Computed values

## Sn₃HfO₈ (#47)
HSE06@PBE results
theoretical widest gap near the Fermi level: 3.048 eV
theoretical gap between filled and empty levels: 3.048 eV

## YRbOS (#25)
HSE06@PBE results
theoretical widest gap near the Fermi level: 2.436 eV
theoretical gap between filled and empty levels: 2.436 eV

## Bi₃SbSe₃Te₃, neutral point defect V_Te (next to 3 Bi) in a sheet, periodic cell with 20 atoms
hybrid DFT (HSE06) results
theoretical widest gap near the Fermi level: 0.568 eV
theoretical gap between filled and empty levels: 0.391 eV

## Ta₂O₅ (tantalum pentoxide) (#55), point defect Nb_Ta, substitution level 1/8
hybrid DFT (HSE06) results
theoretical widest gap near the Fermi level: 4.396 eV
theoretical gap between filled and empty levels: 4.396 eV
measured: undoped Ta2O5 (phase not stated): band gap 4.0 eV (approximate)

## ZnS (zinc sulfide) (#160), neutral point defect V_S (site 3 of 4), periodic cell with 32 atoms
LAK results
theoretical widest gap near the Fermi level: 2.277 eV
theoretical gap between filled and empty levels: 2.277 eV
measured: undoped ZnS (zincblende, F-43m): band gap 3.85 eV (19 K, measured value quoted from literature)

## γ-magnesium hydride (#60)
hybrid DFT (HSE06) results
theoretical widest gap near the Fermi level: 4.797 eV
theoretical gap between filled and empty levels: 4.797 eV

## ordered GaTe₀.₇₅Se₀.₂₅ (#156), point defect Sb_Te (site 2 of 3), substitution level 1/12
HSEsol results
theoretical widest gap near the Fermi level: 0.734 eV
theoretical gap between filled and empty levels: 0.000 eV

## ordered In₀.₄Ga₀.₂Al₀.₄As (#8)
optB88-vdW results
theoretical widest gap near the Fermi level: 0.214 eV
theoretical gap between filled and empty levels: 0.214 eV

## La₂O₃ (lanthanum oxide) (#164), neutral point defect V_O (6-fold site), 30-atom supercell at -1% (0001) epitaxial strain
hybrid DFT (HSE06) results
theoretical widest gap near the Fermi level: 3.751 eV
theoretical gap between filled and empty levels: 1.317 eV
measured: undoped La2O3 (P-3m1): band gap 5.5 eV

## ordered GaAs₀.₈Sb₀.₂ (#8), neutral point defect As_Ga (site 5 of 5), periodic cell with 30 atoms
HSE06@PBE results
theoretical widest gap near the Fermi level: 1.156 eV
theoretical gap between filled and empty levels: 1.156 eV

## GeAs (germanium arsenide), point defect Al_Ge (site 3 of 3) in a sheet, 5.56% Al substitution
rev-vdW-DF2 results
theoretical widest gap near the Fermi level: 1.274 eV
theoretical gap between filled and empty levels: 0.000 eV

## Mg2CdZnO4 (C2/m)
HSEsol results
theoretical widest gap near the Fermi level: 3.428 eV
theoretical gap between filled and empty levels: 3.428 eV

## Al₃Ga₄As₇ (#8), neutral point defect V_Al (site 1 of 3), periodic cell with 28 atoms
PBE+D3(BJ) results
theoretical widest gap near the Fermi level: 0.919 eV
theoretical gap between filled and empty levels: 0.000 eV

## ordered In₀.₈Al₀.₂P₀.₆As₀.₄ (#160)
HSE03 results
theoretical widest gap near the Fermi level: 1.049 eV
theoretical gap between filled and empty levels: 1.049 eV

## Pb2MgSeTe2 (P3m1), neutral Pb vacancy (next to 6 Te), 24-atom cell
DFT-PBEsol results
theoretical widest gap near the Fermi level: 0.680 eV
theoretical gap between filled and empty levels: 0.000 eV

## ordered WSe₀.₂₅Te₁.₇₅ (#156), neutral point defect V_Te (site 6 of 7), periodic cell with 36 atoms
r2SCAN+rVV10 results
theoretical widest gap near the Fermi level: 0.438 eV
theoretical gap between filled and empty levels: 0.438 eV

## RbCsPtI6 (F-43m), Ba substituting for Rb, 1 in 4
rev-vdW-DF2 results
theoretical widest gap near the Fermi level: 0.357 eV
theoretical gap between filled and empty levels: 0.000 eV

## ZrO₂ (zirconia) (#12), point defect Y_Zr (site 2 of 2), 25% Y substitution
DFT-PBE results
theoretical widest gap near the Fermi level: 4.119 eV
theoretical gap between filled and empty levels: 0.000 eV
measured: undoped ZrO2 (phase not stated): band gap 5.8 eV

## ordered Cd₀.₇₅Zn₀.₂₅Te (#215), neutral point defect Cd_Zn, periodic cell with 32 atoms
DFT (r2SCAN) results
theoretical widest gap near the Fermi level: 1.278 eV
theoretical gap between filled and empty levels: 1.278 eV

## cubic perovskite potassium zinc fluoride (#221), point defect Cu_Zn, substitution level 1/8
vdW-DF-cx results
theoretical widest gap near the Fermi level: 2.791 eV
theoretical gap between filled and empty levels: 0.000 eV

## CoC₂N₂S₂ (#12), neutral point defect C_Co, periodic cell with 28 atoms
hybrid DFT (HSE06) results
remark: doubtful
theoretical widest gap near the Fermi level: 1.252 eV
theoretical gap between filled and empty levels: 1.252 eV
net spin moment of the cell: 3 μB
largest spin moment on one atom: 0.941 μB
measured: undoped CoC2N2S2 (C2/m): band gap 3.2 eV (powder, diffuse reflectance)

## GaAl2P3 (P3m1), Ge substituting for Ga, 25% Ge
DFT (r2SCAN) results
theoretical widest gap near the Fermi level: 1.372 eV
theoretical gap between filled and empty levels: 0.000 eV

## ordered Mg₀.₂₅Cd₀.₂₅Hg₀.₂₅Zn₀.₂₅Te (#82), neutral point defect Zn_Mg, periodic cell with 32 atoms
hybrid DFT (HSE06) results
theoretical widest gap near the Fermi level: 1.632 eV
theoretical gap between filled and empty levels: 1.632 eV

## Ge₂SiN₄ (#74), point defect Ga_Si, substitution level 1/4
rSCAN results
theoretical widest gap near the Fermi level: 2.499 eV
theoretical gap between filled and empty levels: 0.000 eV

## ordered Hf₀.₅Zr₀.₅O₂ (#115)
HSE06@PBE results
theoretical widest gap near the Fermi level: 6.301 eV
theoretical gap between filled and empty levels: 6.301 eV

## ordered Mg₀.₃₇₅Zn₀.₆₂₅O (#8), neutral point defect V_O (site 4 of 6), periodic cell with 32 atoms
DFT-PBEsol results
theoretical widest gap near the Fermi level: 1.994 eV
theoretical gap between filled and empty levels: 1.994 eV

## HfSiO₄ (hafnium silicate) (#216)
TPSS results
theoretical widest gap near the Fermi level: 5.149 eV
theoretical gap between filled and empty levels: 5.149 eV
measured: HfSiO4 (amorphous): band gap 6.0 eV

## Mg3Cd5Se2Te6 (R3m)
HSE06@PBE results
theoretical widest gap near the Fermi level: 1.384 eV
theoretical gap between filled and empty levels: 1.384 eV

## In2Ga2AlP5 (Cm), neutral P-on-Ga antisite (site 1 of 2), 30-atom cell
PBE0@PBE results
theoretical widest gap near the Fermi level: 1.187 eV
theoretical gap between filled and empty levels: 1.187 eV

## SnSi₂O₆ (#5), neutral point defect V_Sn, periodic cell with 36 atoms
HSE06@PBE results
remark: doubtful
theoretical widest gap near the Fermi level: 2.697 eV

## hexagonal cesium cadmium bromide, point defect Ag_Cd, substitution level 1/6
hybrid DFT (HSE06) results
theoretical widest gap near the Fermi level: 2.538 eV
theoretical gap between filled and empty levels: 1.170 eV
largest spin moment on one atom: 0.302 μB
measured: undoped CsCdBr3 (P63/mmc): optical gap 4.1 eV (experimental value quoted from earlier work)

## ordered WSe₁.₇₅Te₀.₂₅ (#156), neutral point defect Seᵢ, periodic cell with 36 atoms
HSEsol results
theoretical widest gap near the Fermi level: 0.992 eV
theoretical gap between filled and empty levels: 0.992 eV